DFT results

crystal  space group  case  functional  remark  result  experiment
monoclinic FeC₂N₂S₂  C2/m, no. 12  uniaxial strain ∥ [100]: -0.75%  hybrid DFT (HSE06)  not the ground state  maximum site-projected spin moment 3.465 μ_B  unstrained FeC2N2S2 (C2/m): ordered moment = 4.95 μB (for Fe, 10 K, neutron powder diffraction)
cubic CsK₂Bi  Fm3̄m, no. 225  -  DFT (PBEsol)  -  theoretical band gap 0.5 eV  -
trigonal Cs₃HF₂  P3̄m1, no. 164  -  PET-MAD-S 1.6 (machine-learned potential)  -  volume 29 Å³/atom  -
Ti3TaMoAl  I4/mmm  -  DFT (r2SCAN)  -  volume 17 Å³/atom  -
tetragonal In₃BN₂P₂  P4̄m2, no. 115  -  DFT (LDA)  -  density of states N(E) averaged over approximately EF ± 0.2 eV 0.122 states/eV per atom  -
CrMn2Ni  P4/mmm  -0.75% uniaxial strain along [100]  DFT (r2SCAN)  doubtful  net spin moment 1.4 μB per atom  -
trigonal PtZr₂S₃Se₃  P3m1, no. 156  -  DD-r2SCANH  -  theoretical minimum direct energy gap 1.695 eV  -
tetragonal NaSmO₂  I4₁/amd, no. 141  -  hybrid DFT (HSE06)  -  density of states N(E) averaged over approximately EF ± 0.2 eV 0.665 states/eV per atom; spin polarization near EF 100 %; maximum site-projected spin moment 4.979 μ_B  -
rhombohedral SnSi₁₃  R3m, no. 160  cell parameters taken from GeSi₁₃  rVV10  -  density of states N(E) averaged over approximately EF ± 0.4 eV 0.081 states/eV per atom  -
NiAs-type IrSn  P63/mmc  +0.5% biaxial strain in the (11-20) plane  DFT (r2SCAN)  -  density of states N(E) averaged over approximately EF ± 0.2 eV 0.361 states/eV per atom; avg. Fermi velocity vF 8.418 10⁵ m/s; energy relative to the unstrained structure 0.649 meV atom⁻¹; average in-plane stress (tensile positive) 1.040 GPa  -
tetragonal BaCuSn₃  I4mm, no. 107  (100) biaxial strain, ε = -0.5%  hybrid DFT (HSE06)  -  min. optical phonon freq. at Γ (imag. as negative) 62.14 cm-1  -
tetragonal Mn₂Ni₃Cu  P4/mmm, no. 123  cell parameters taken from Mn₂Pd₃Cu  DFT (r2SCAN)  doubtful: it relaxed to a cell whose proportions differ from the given one's by over 8%  density of states N(E) averaged over approximately EF ± 0.4 eV 0.740 states/eV per atom; highest zone-center phonon frequency of the computed cell 175.1 cm-1; maximum site-projected spin moment 4.222 μ_B  -
hexagonal V₄GaC₂P  P6̄m2, no. 187  -  DFT (PBEsol)  -  resistivity ρ at 300 K 21 uOhm cm  -
trigonal SnSbAsO₆  P312, no. 149  -  PBEsol+SOC  -  theoretical minimum direct energy gap 1.710 eV  -
monoclinic Cs₅H₄F  C2/m, no. 12  -  DFT (r2SCAN)  doubtful  electron effective mass m* 0.60 m_0  -
InGa4Sb3As2  R3m  -  PET-OMAD-S (machine-learned potential)  -  volume 27 Å³/atom  -